{"compound": "fresnoite (TiBa2Si2O8)", "expt.": "volume 14.54 Å³/atom (diffraction)", "method": "rigid-ion Morse (force field)", "volume [Å³/atom]": 14.7}